Computed values

Task: estimate the HSE06 result for ordered Ge0.2Si0.8 in #119 (under an applied pressure of 1 GPa).
Answer: computed band gap 1.04 eV
When Ge0.2Si0.8 (alloy, amorphous) is measured, the optical gap is 1.62 eV (film, hydrogenated (a-Si1-xGex:H), glow discharge).

Task: estimate the HSE06 result for CdMg3SeTe3 in P3m1.
Answer: computed band gap 2.19 eV

Task: estimate the SCAN+rVV10 result for In3SiCN3 in #6.
Answer: computed minimum direct band gap 1.092 eV

Task: estimate the PBEsol result for CaRhSi in #129 (remark: without LO-TO splitting).
Answer: highest optical phonon frequency at Γ 355 1/cm

Task: estimate the PBEsol result for ZrTaSi in #139.
Answer: density of states within about 0.2 eV of the Fermi energy 0.498 states/eV per atom, shear modulus (VRH average) 66.22 GPa, Hill Young's modulus EH 175.3 GPa, elastic constant C11 212.9 GPa, elastic constant C12 190.8 GPa and elastic constant C13 85.47 GPa

Task: estimate the r2SCAN result for ordered GaSb0.5P0.5 in #115.
Answer: volume 24.3 Å³/atom

Task: estimate the r2SCAN result for ScAuGe in #216.
Answer: volume 20.2 Å³/atom
When ScAuGe (P63mc) is measured, the volume is 18.34 Å³/atom (diffraction).

Q: What does r2SCAN give for HfTaNi4Si4 in #65 (under an applied pressure of 20 GPa)?
A: The d_max from Ta to its first coordination shell is 2.977 Å and the volumetric change is -7.934 %.

Task: estimate the MACE-MPA-0 (machine-learned potential) result for Ti2PdSb3 in #115 (in the Hf2PdSb3 lattice) (remark: without LO-TO splitting).
Answer: highest optical phonon frequency at Γ 167 1/cm

Task: estimate the r2SCAN result for V6Mo3ZnSn2 in #71 (remark: doubtful).
Answer: softest optical mode frequency at q = 0 (negative if unstable) 88.72 1/cm

Task: estimate the r2SCAN result for LaYO3 in P21/m.
Answer: cell parameter a 5.818 Å, b 3.965 Å, c-axis lattice parameter 8.256 Å, calculated density 4.897 g/cm3, mean NN distance 2.213 Å and conventional unit-cell parameter β 100.8 deg

Q: What does r2SCAN give for PtPd3 in #65?
A: The density of states within about 0.2 eV of the Fermi energy is 1.919 states/eV per atom, the average vF is 2.722 10⁵ m/s, the Drude plasma energy ħω_p averaged over directions is 6.954 eV, the direction-averaged resistivity scaling figure of merit (ρ0λ) is 4.927 10⁻¹⁶ Ω m² and the energy per atom referenced to the Pm-3m structure is -3.18 meV per atom.